* trigonal Sr$_3$Zr$_2$RuO$_9$ (space group P-3m1): GGA-PBEsol volume 13.3 Å³/atom
* tetragonal TaTiRu$_2$ (space group P4/mmm): PET-OMAD-S (machine-learned potential) volume 14.8 Å³/atom
* Re2N (space group P63/mmc): GGA-PBE volume 11.6 Å³/atom
* ScInN2 (space group C2/m): MACE-MPA-0 (machine-learned potential) volume 12.2 Å³/atom
* cubic Si$_5$C$_3$ (space group P-43m): revPBE volume 12.8 Å³/atom
* tetragonal Sc$_2$AlN$_3$ (space group I4/mmm): r²SCAN volume 10.5 Å³/atom
* Ti2VN3 (space group I4/mmm): r²SCAN volume 9.3 Å³/atom
* ScGaN2 (space group P3m1): MACE-MPA-0+D3(BJ) (machine-learned potential) volume 12.7 Å³/atom
* triclinic MgLa$_6$Pb (space group P1): PET-OMat-S (machine-learned potential) volume 34.1 Å³/atom
* NbW2Mo2 (space group Fmmm): MACE-MPA-0 (machine-learned potential) volume 16.4 Å³/atom
* Sn2S3Se (space group R-3m): GGA-PBE volume 25.6 Å³/atom
* trigonal Te (space group P3121): PET-OMat-S (machine-learned potential) (remark: doubtful: it relaxed to a cell whose proportions differ from the given one's by over 8%) volume 35.2 Å³/atom [measured: volume = 34.00 Å³/atom (diffraction)]
* orthorhombic ordered In$_{0.25}$Al$_{0.25}$Ga$_{0.5}$Sb (space group Pmm2): GGA-PBE volume 31.6 Å³/atom
* PdAgCuIn (space group P3m1): GGA-PBE volume 17.1 Å³/atom
* tetragonal ordered Sn$_{0.75}$Ge$_{0.25}$ (space group P-4m2): r²SCAN volume 32.0 Å³/atom
* triclinic SbI$_3$Cl$_5$F$_3$ (space group P1): PBE+D3(BJ) volume 29.9 Å³/atom